hybrid DFT (HSE06) gives rhombohedral BS (boron monosulfide) (R-3) a calculated energy gap of 4.1 eV. In experiments on BS (rhombohedral (r-BS), R-3m), the optical gap is 3.1 eV (powder, absorption onset at 400 nm, p-type, UV-vis absorption).
r2SCANh predicts that GaSi4As (P212121) has a calculated minimum direct band gap of 2.16 eV, a bandgap calculated with spin–orbit coupling (SOC) of 1.83 eV, a density ρ of 3.30 g/cm³ and an energy relative to the most stable decomposition products of 95 meV atom⁻¹.
r2SCAN+rVV10 predicts that monoclinic Ga2I3Tl (P21/m) has a density ρ of 5.86 g/cm³, an energy relative to the most stable decomposition products of 100 meV atom⁻¹ and an E_coh of 2.55 eV per atom.
r2SCANh gives orthorhombic O4PbSc2 (Pnma) a calculated energy gap of 3.6 eV.
r2SCAN+rVV10 predicts that K2LiSbSe2S2 (Fmm2) has an enthalpy of formation of -1.0 eV per atom.
DFT (r2SCAN) predicts that NiBeAs (F-43m) (spin-orbit: if heavy) has a lowest principal value of ρ_e-ph at 300 K from r2SCAN with any correction for spin-orbit interaction of 18.30 uOhm cm, a ratio of worst-direction to best-direction resistivity in r2SCAN, after any SOC correction of 1.00, a r2SCAN Ziman electron-phonon resistivity at 77 K, SOC-corrected where applicable of 2.78 uOhm cm, a (1/ρ)(dρ/dT) of the phonon-limited resistivity at 300 K in r2SCAN with any SOC correction of 0.375 % per K, a Drude relaxation time at 300 K (r2SCAN, with any spin-orbit correction) of 5.3 fs and a ħω_p (r2SCAN, incl. any SOC correction) of 7.09 eV.
DD-RSH-CAM predicts that rhombohedral Be10N2O7 (R3m) has a calculated DD-RSH-CAM direct–fundamental gap difference E_g,dir − E_g of 0.98 eV.
Meep, on r2SCAN with the gap of HSE06 gives monoclinic DyNbO6Ti (P21/c) a polarization extinction ratio (PER) of the wire grid at 193 nm of 35.5 dB and a pass-axis transmittance of the wire grid at 193 nm of 22 %.
DFT (PBEsol) gives the (001) surface of Y3SiSe2 (I4/mmm) a surface energy per unit area of 0.5 J/m2.
hybrid DFT (HSE06) gives beta-hafnium molybdate a net magnetization of 0.0 μ_B/atom.
r2SCAN+rVV10, from the optical spectrum predicts that monoclinic In4S5 (C2/m) has an intraband plasma energy ħω_p of 3.76 eV.
DFT (r2SCAN) gives tetragonal LiMg3N8Zr4 (P-4m2) a G of 118 GPa and a modulus of elasticity in tension of 292 GPa.
r2SCAN+rVV10 predicts that monoclinic F12Mo5N12Ni3Si6 (Pm) has a bulk modulus B of 85 GPa.
DFT (r2SCAN) predicts that hexagonal In2Ni3Sb (P6/mmm) has an enthalpy of formation of -0.2 eV per atom.
DFT (r2SCAN) predicts that Ba6IrPt (R3) has a logarithmic average phonon frequency ω_log in r2SCAN of 5.8 meV and a product λ⟨ω²⟩ of EPC constant and mean square phonon frequency of 9 meV².
DFT (r2SCAN) predicts that tetragonal LaCuOS (lanthanum copper oxysulfide) (P4/nmm) has an enthalpy of formation of -2.3 eV per atom.
a learned potential, on a structure that the potential relaxed and DFT didn't predicts that NaBa2Bi (Fm-3m) has an equilibrium volume V_0 from ML force field relaxation only (no DFT relaxation) of 38.96 Å3/atom, a formation energy from a machine-learning potential on its own relaxed structure without DFT relaxation of -0.607 eV per atom and a MLP-predicted formation energy with respect to competing phases for a structure relaxed by the MLP only, without DFT of 113 meV atom⁻¹.
anisotropic Eliashberg theory in PBEsol predicts that Ca2Rh3In (R-3m) has a superconducting critical temperature T_c (anisotropic Migdal–Eliashberg) of 0.9 K.
DFT (r2SCAN) gives a (3 2 1)-oriented surface of cubic Li4Sb3Si (Im-3m) (remark: perhaps lowered by a distortion) a surface energy per unit area of 0.1 J/m2.
DFT (r2SCAN) gives Sr2CaGa8 (Immm) a bulk modulus B of 53 GPa.
r2SCAN+U predicts that monoclinic O7TiV2 (C2/c) has an average volume per atom of 18 Å3/atom.
DFT (r2SCAN) gives orthorhombic B3CoV (Cmcm) an average volume per atom of 8 Å3/atom. Experimentally, B3CoV (Cmcm) has a volume of 7.95 Å³/atom (diffraction).
r2SCAN+rVV10 gives Cd2Ni3O8 (C2/m) an average volume per atom of 11 Å3/atom.
DFT (r2SCAN) gives monoclinic Ir2P10Pt3 (P21/c) a bulk modulus B of 195 GPa.
Boltzmann equation in r2SCAN+U predicts that Zn4MoO5 (P42/mmc) (temperature: 300) has a mean phonon Γ/ω at 300 K (r2SCAN+U BTE) of 0.75 % and an off-diagonal share of the phonon thermal conductivity at 300 K in an r2SCAN+U BTE calculation of 1.89 %.
r2SCAN, from the Fermi surface predicts that rhombohedral CaScTe2 (R-3m) has a mean plasma energy ħω_p of 3.48 eV.
DFT (r2SCAN) gives cubic SbSc4Te3 (Pm-3m) an enthalpy of formation of -1.3 eV per atom.
r2SCAN+rVV10 gives TlLa2I2 (P-3m1) an average volume per atom of 39 Å3/atom.
DD-r2SCANH with spin-orbit coupling gives monoclinic CaO3Rb4 (Cc) a lowest direct band-to-band transition energy minus band gap in DD-r2SCANH of 0.08 eV.
DFT (PBEsol) predicts that triclinic Pt2TiZr (P-1) has a G of 54 GPa and a modulus of elasticity in tension of 147 GPa.
hybrid DFT (HSE06) gives monoclinic Hg3O7S2 (C2) a calculated energy gap of 2.9 eV.
r2SCAN+rVV10 gives orthorhombic Na2P2Pd (Cmcm) a calculated minimum direct band gap of 0.72 eV.